Simulation summary

| Crystal | Space group | Case | Functional | Remark | Result | observed |
|---|---|---|---|---|---|---|
| ordered Mg$_{0.5}$Zn$_{0.5}$GeO$_3$ | R3 | lattice fixed to that of MgZnSn$_2$O$_6$ | PBEsol | - | K$_0$ 26 GPa | - |
| ZrAg$_5$Sn$_2$ | Pmm2 | - | r2SCAN | - | formation energy -0.02 eV/atom | - |
| CuIn$_4$ | I4/mmm | [100] axis strained uniaxially by -1.5% | r2SCAN | - | computed energy gap 0.00 eV | - |
| ScSi$_2$NbO$_8$ | I$\bar{4}$m2 | under biaxial strain of +3.6% in the (001) plane | MACE-MPA-0 (machine-learned potential) | - | average volume per atom 11.4 Å3/atom | - |
| Ag$_2$CuSn | Pmn2$_1$ | at 20 GPa | SevenNet-0 (machine-learned potential) | - | average volume per atom 15.4 Å3/atom | - |
| wurtzite beryllium telluride | P6$_3$mc | under biaxial strain of -0.75% in the (0001) plane | PBEsol | without LO-TO splitting | maximum zone-center phonon frequency (no LO-TO splitting) 514 cm⁻¹ | BeTe (F-43m): highest zone-centre phonon = 461 cm⁻¹ (film, Raman scattering) |
| AuAg2PdIn | R3m | -3.6% biaxial strain in the (0001) plane | r2SCAN | - | cell parameter a 2.919 angstrom; c 35.21 angstrom; density 12.15 g/cm^3; average distance from each atom to its closest neighbor 2.840 angstrom; shortest Au–neighbor distance in the first coordination shell 2.919 angstrom; largest Au–ligand distance in the first coordination shell 3.024 angstrom | - |
| ScCrWO6 | P321 | - | r2SCAN | - | maximum local spin moment 2.880 Bohr magnetons | - |
| SnPtS$_2$Se$_2$ | - | nanosheet | PBEsol | - | directionally averaged hole effective mass (harmonic mean) 0.372 m_e | - |
| Ni$_2$Cu$_3$Al | Pm | under biaxial strain of +2.4% in the (001) plane | WC | - | magnetization M 0.09 μB/atom | - |
| MgZnW2O8 | P2 | +3% biaxial strain in the (001) plane, other dimensions held | HSE06 | - | computed direct band gap 4.355 eV | - |
| ScTa | P$\bar{3}$m1 | - | PBE | - | density of electronic states g(E) within roughly 0.2 eV on either side of the Fermi level 1.246 states/eV per atom; ⟨v$_F$⟩ 2.168 10⁵ m/s | - |
| ordered Na$_{0.8}$Li$_{0.2}$F | I4/mmm | - | PBEsol | doubtful: it includes the strain energy of another functional's geometry | formation energy -2.71 eV/atom | - |
| TaSi3C4 | P3m1 | +3% uniaxial strain along [11-20] | PET-MAD-S 1.6 (machine-learned potential) | - | average volume per atom 11.5 Å3/atom | - |
| h-boron nitride | - | [1$\bar{1}$00] axis strained uniaxially by +2% | vdW-DF-cx | - | strain-induced change in total energy 8.963 meV/atom; axial stress under uniaxial loading (tensile positive) 16.30 GPa | - |
| ReSTe | R3m | - | LDA | - | minimum optical phonon frequency ω$_{min}$ at the Γ point (imaginary modes negative) 106.3 cm⁻¹ | - |
| Co$_2$IrSi$_6$ | I4/mmm | - | SevenNet-0 (machine-learned potential) | - | minimum optical phonon frequency ω$_{min}$ at the Γ point (imaginary modes negative) 82.04 cm⁻¹ | - |
| NbMn2 | P63/mmc | - | PBE | - | density of electronic states g(E) within roughly 0.4 eV on either side of the Fermi level 1.434 states/eV per atom | - |
| hcp Cd | P63/mmc | - | r2SCAN | - | density of electronic states g(E) within roughly 0.2 eV on either side of the Fermi level 0.213 states/eV per atom; ⟨v$_F$⟩ 13.87 10⁵ m/s | - |
| CSi$_7$ | P3m1 | at 1.5 GPa | GFN1-xTB (tight binding) | - | average volume per atom 19.0 Å3/atom | - |
| ordered Mg$_{0.5}$Cd$_{0.25}$Zn$_{0.25}$O | P4/mmm | under biaxial strain of -1.5% in the (100) plane, other dimensions fixed | PW91 | - | minimum optical phonon frequency ω$_{min}$ at the Γ point (imaginary modes negative) 120.0 cm⁻¹ | - |
| CrPtTe$_4$ | P2/m | - | LDA | - | density of electronic states g(E) within roughly 0.2 eV on either side of the Fermi level 0.408 states/eV per atom; degree of spin polarisation around E$_F$ 22.07 %; maximum local spin moment 2.739 Bohr magnetons | - |
| ordered GaP$_{0.5}$As$_{0.5}$ | Pmn2$_1$ | under biaxial strain of -2% in the (001) plane | mBJ | doubtful: the k-points may have missed a band edge, or a crossing of bands | conduction-band effective mass 0.58 m_e | - |
| Li$_4$YTaO$_6$ | C2 | - | GW (G₀W₀@PBE) | - | computed energy gap 5.92 eV | - |